Tl2TiGe3O9 (P63/m): theory against experiment

### Volume
| source | value | notes |
|---|---|---|
| hybrid DFT (HSE06) | 14.84 Å³/atom | calculated |
| r2SCANh | 14.55 Å³/atom | calculated |
| DFT (r2SCAN) | 14.62 Å³/atom | calculated |
| expt. | 14.48 Å³/atom | diffraction |